W2MoSi6 (C222), -0.75% biaxial strain in the (001) plane / MACE-MPA-0 (machine-learned potential) / volume 13.3 Å^3/atom
I2 N1 Pb1 Y1 (P6̄m2) / rVV10 / softest optical mode frequency at q = 0 (negative if unstable) -43.49 1/cm
Pb1 S1 Se1 Zn1 (R3m) / PBEsol / volume 21.8 Å^3/atom
Bi1 Se4 Ta1, sheet, uniaxially strained in-plane by +1%, normal to a shortest lattice vector, remaining dimensions unchanged / PBE / average nearest-neighbor distance ⟨d_NN⟩ 2.641 Å / thickness between the outermost atoms 3.456 Å / shortest center-to-vertex distance in the Ta coordination polyhedron 2.505 Å / longest Ta–neighbour distance in the first coordination sphere 2.679 Å
Al5 As5 Ga1 P1 (Cm) / PBEsol (remark: doubtful) / electron effective mass m* 0.32 mₑ
Si3C2Ge (Imm2) / rev-vdW-DF2 / volume 13.2 Å^3/atom
B2 ScAl, biaxially strained by +4.5% in the (111) plane / r2SCAN / electronic density of states near the Fermi level (within about 0.2 eV) 0.448 states/eV per atom / Fermi-surface average of v_F 4.914 10⁵ m/s / strain energy 47.73 meV per atom / mean biaxial stress (tension positive) 8.152 GPa
Fe2PtNi (P2/m), -1.5% uniaxial strain along [010] / LDA / total magnetic moment per atom 1.54 μB/atom
cubic perovskite LaAlO₃ / r2SCAN / VRH Poisson's ratio 0.223 / longitudinal wave velocity of the polycrystalline aggregate 7.861 km s⁻¹ / aggregate shear-wave velocity V_S 4.691 km s⁻¹ / θ_D from elastic constants 698.1 K
ordered Ge₀.₄Si₀.₆ (Cm) / PBEsol / volume 21.2 Å^3/atom
rutile-type RuO₂ / PBE / volume 10.6 Å^3/atom; vs expt.: volume = 10.45 Å³/atom (diffraction)
Li1 Sc1 Se2 (Imma) / WC / harmonic mean of the directional hole effective masses 0.368 mₑ
MoFeAl6 (C2/m), +2.4% biaxial strain in the (100) plane / LDA / electronic density of states near the Fermi level (within about 0.2 eV) 0.521 states/eV per atom / strain energy 14.16 meV per atom / mean biaxial stress (tension positive) 6.662 GPa
Cd3 Cu1 O8 Zn4 (Cm) / PBEsol / electronic density of states near the Fermi level (within about 0.4 eV) 0.221 states/eV per atom / spin polarization ratio near the Fermi energy -68.98 % / highest spin moment of any atom 0.556 μ_B
ordered Mg₀.₅Zn₀.₅O (P3m1) / PBEsol / ε_s 17.0
In2 O6 Zn3 (R3m) / PBE (remark: doubtful: it includes the strain energy of another functional's geometry) / ΔH_f -1.45 eV per atom
tetragonal Mn₃Ga, uniaxially strained by +1% along [100] / PBE / total magnetic moment per atom 0.42 μB/atom; vs expt.: unstrained Mn3Ga (D0_22, I4/mmm): saturation moment per atom = 0.1 μB
Nb1 O8 Ti1 V2 (Cmm2) / BLYP / total magnetic moment per atom 0.25 μB/atom
Ag2 Ce1 Mg4 Pt1 (R3̄m), uniaxially strained by -1.5% along [112̄0] / PBEsol (remark: doubtful) / electronic density of states near the Fermi level (within about 0.2 eV) 1.583 states/eV per atom
In2CN (R-3m) / MACE-MPA-0 (machine-learned potential) (remark: without LO-TO splitting) / highest-frequency Γ mode without LO–TO splitting 441 1/cm
O1 Sn1, sheet / PBE (remark: doubtful) / electron effective mass m* 0.96 mₑ
Al1 La1 Ni1 (Pnma) / PBE / volume 20.0 Å^3/atom
Sc2GaAlO6 (P-6m2), +1.2% uniaxial strain along [11-20] / PBEsol / strain energy 0.938 meV per atom / applied uniaxial stress (σ > 0 for tension) 2.510 GPa
ordered Sc₀.₅In₀.₅N (R3̄m) / r²SCANh / computed energy band gap 2.99 eV
Cd1 Co1 Cr4 O8 (F4̄3m) / r2SCAN (remark: not the ground state) / electron effective mass m* 1.81 mₑ
ordered Mg₀.₇₅Zn₀.₂₅O (C2/m) / PBE0@PBE / computed energy band gap 5.87 eV
Ga2 Mn1 Si1 (Fm3̄m), in the Ni₂MnSi lattice / PBEsol / total magnetic moment per atom 0.08 μB/atom
ZrSn3S8, sheet / PBEsol / electron effective mass m* 0.35 mₑ
Ba2 O1 Pb1 Sr1 (P4/mmm), biaxially strained by +3.6% in the (001) plane / LAK (remark: doubtful) / strain energy 13.70 meV per atom
Se4 Sn1 Zr1 (I4̄) / GLLB-SC / computed energy band gap 1.96 eV
C (R3̄m), biaxially strained by +1.6% in the (0001) plane / rev-vdW-DF2 / strain energy 16.50 meV per atom / mean biaxial stress (tension positive) 17.85 GPa
Co1 Fe1 Ni1 (Amm2), biaxially strained by +3% in the (001) plane / EAM (force field) (remark: doubtful) / volume 11.3 Å^3/atom